Simulation summary

Formula & Symmetry & Case & Theory & Remark & Result & experimental value \\
\hline
magnetite (iron(II,III) oxide) & - & at a pressure of 5 GPa & DFT (PBEsol) & doubtful: the run may have ended in a false, metastable or unconverged electronic or spin state & largest on-site spin moment 3.114 μB & Fe3O4 (Fd-3m) at ambient pressure: ordered moment 3.82 μB (for Fe, A site, polarized neutron diffraction) \\
tetragonal AgCsPo & P4/nmm & biaxial ε$_∥$ = +3%, (001) plane & DFT-LDA & without LO-TO splitting & highest optical phonon frequency at Γ 92 cm⁻¹ & - \\
rhombohedral zinc lead oxide (ZnPbO$_3$) & R-3 & - & PET-OMat-S+D3(BJ) (machine-learned potential) & - & average volume per atom 13 Å³/atom & - \\
Ba-Rh-Ni-Ga compound BaRhNiGa2 & I-4m2, no. 119 & - & DFT (r2SCAN) & - & density of states within about 0.2 eV of the Fermi energy 0.377 states/eV per atom; direction-averaged Drude plasma frequency 3.942 eV; intraband plasma frequency ω$_p$ (E ∥ ab) 3.658 eV; c-axis unscreened plasma energy 4.457 eV; direction-averaged ρλ 19.22 10⁻¹⁶ Ω m²; ρλ perpendicular to the c-axis 22.52 10⁻¹⁶ Ω m² & - \\
tetragonal AsCaGeRu$_2$ & I4mm & - & DFT (PBEsol) & without LO-TO splitting & highest optical phonon frequency at Γ 287 cm⁻¹ & - \\
tetragonal indium aluminum phosphide (InAl$_3$P$_4$) & P-4m2 & at a pressure of 1 GPa & DFT (PBEsol) & - & calculated E$_g$^dir 1.444 eV & - \\
hexagonal BaPt intermetallic & P6$_3$/mmc & - & MACE-MPA-0 (machine-learned potential) & without LO-TO splitting & highest optical phonon frequency at Γ 128 cm⁻¹ & - \\
Y6Al2C & Fm-3m & - & DFT (PBEsol) & without LO-TO splitting & highest optical phonon frequency at Γ 452 cm⁻¹ & - \\
orthorhombic indium sulfide (In$_2$S$_3$) & Imm2 & -1% uniaxial deformation along [100] & DFT (PBEsol) & - & E$_{strain}$ 0.548 meV/atom; uniaxial stress (+ tensile, − compressive) -0.626 GPa & - \\
Ba4SiGeO4Se4 & Pm & - & MACE-MPA-0 (machine-learned potential) & without LO-TO splitting & highest optical phonon frequency at Γ 862 cm⁻¹ & - \\
tetragonal TaTi$_4$Al$_5$ intermetallic & P4/mmm & - & SevenNet-0 (machine-learned potential) & - & bulk elastic modulus 128 GPa & - \\
rhombohedral GeO$_6$Pb$_3$ & R-3 & - & MACE-MPA-0 (machine-learned potential) & - & lowest optical-branch frequency at the BZ center (negative for an imaginary mode) 64.81 cm⁻¹ & - \\
monoclinic GaSb$_3$SeTe$_5$ & Pm & - & r2SCAN+D3(BJ) & - & lowest optical-branch frequency at the BZ center (negative for an imaginary mode) 18.61 cm⁻¹ & - \\
tetragonal cobalt gallium selenide (CoGa$_2$Se$_4$) & I-42m & biaxial ε$_∥$ = -0.75%, (001) plane & hybrid DFT (HSE06) & - & average volume per atom 24 Å³/atom & - \\
orthorhombic gold difluoride (AuF$_2$) & Cmce & +2% uniaxial deformation along [001] & r2SCAN+D3(BJ) & - & largest F–ligand distance in the first coordination shell 2.088 angstrom; average strain perpendicular to the loading direction -0.765 % & - \\
CrB-type niobium monoboride & - & biaxial ε$_∥$ = -1.6%, (001) plane & r2SCAN+D3(BJ) & - & density of states within about 0.2 eV of the Fermi energy 0.213 states/eV per atom; average v$_F$ 6.360 10⁵ m/s; E$_{strain}$ 11.54 meV/atom; mean in-plane stress σ$_∥$ (positive = tensile) -10.55 GPa & - \\
tetragonal CN$_2$Zr$_4$ & I-4m2 & - & hybrid DFT (HSE06) & - & average volume per atom 14 Å³/atom & - \\
triclinic Bi$_3$Br$_4$S$_4$Sb & P1 & biaxial ε$_∥$ = +2.4%, (100) plane & rVV10 & - & lowest optical-branch frequency at the BZ center (negative for an imaginary mode) 30.31 cm⁻¹ & - \\
wurtzite gallium arsenide & P6$_3$mc & - & HISS & - & average volume per atom 22 Å³/atom & GaAs (F-43m): volume 22.59 Å³/atom (diffraction) \\
cubic GeO$_8$Zn$_6$ & Fm-3m & - & r2SCAN+D3(BJ)-ATM & - & electron band mass 0.25 m₀ & - \\
orthorhombic Nb$_3$Cu intermetallic & Cmmm & - & DFT (r2SCAN) & - & bulk elastic modulus 170 GPa & - \\
Ca2Sn3O8 & C2/m & -2% uniaxial strain along [010] & HSE06+BSE & - & BSE refractive index at 589 nm 1.939 & - \\
rhombohedral indium aluminum nitride (In$_3$AlN$_4$) & R3m & - & DFT (r2SCAN) & - & density 6.218 g/cm^3; avg. NN distance r$_{NN}$ 2.052 angstrom; lattice parameter a 3.418 angstrom; c lattice constant 33.84 angstrom; average distance from the N site to its 4 nearest neighbors 2.103 angstrom & - \\
trigonal As$_4$GaSb$_3$ & P-3m1 & cell parameters taken from GaAl$_3$As$_4$ & SevenNet-l3i5 (machine-learned potential) & - & lowest optical-branch frequency at the BZ center (negative for an imaginary mode) 67.82 cm⁻¹ & - \\
trigonal beryllium selenide (BeSe) & P-3m1 & cell parameters taken from BeS & SCAN+rVV10 & - & calculated band gap 2.9 eV & unstrained BeSe (F-43m): band gap 4.0 eV \\
cubic ZrIrCuIn intermetallic & F-43m & - & MACE-MPA-0 (machine-learned potential) & - & lowest optical-branch frequency at the BZ center (negative for an imaginary mode) 78.61 cm⁻¹ & - \\
orthorhombic F$_2$K$_3$Rb$_3$Te$_2$ & Fmmm & - & DFT (r2SCAN) & - & density 3.519 g/cm^3; avg. NN distance r$_{NN}$ 2.904 angstrom; lattice parameter a 10.69 angstrom; lattice parameter b 10.80 angstrom; c lattice constant 10.91 angstrom; average distance d$_{avg}$ from Rb to the 2 nearest atoms 2.744 angstrom & - \\
orthorhombic O$_4$SbY & Cmmm & - & PET-OMAD-S (machine-learned potential) & - & lowest optical-branch frequency at the BZ center (negative for an imaginary mode) -75.95 cm⁻¹ & - \\
rhombohedral lithium iron oxide (LiFeO$_3$) & R-3 & - & DFT (r2SCAN) & without LO-TO splitting & highest optical phonon frequency at Γ 665 cm⁻¹ & - \\
cubic lanthanum aluminum oxide (La$_3$AlO) & Pm-3m & - & hybrid DFT (HSE06) & doubtful: it includes the strain energy of another functional's geometry & formation energy from the elements -1.4 eV per atom & - \\
MgLiCuSnSe4 & I-4 & - & DFT (PBEsol) & - & formation energy from the elements -0.7 eV per atom & - \\
trigonal Mo$_3$S$_4$Se$_2$Te$_2$W & P3m1 & - & r2SCAN+D3(BJ) & - & average volume per atom 20 Å³/atom & - \\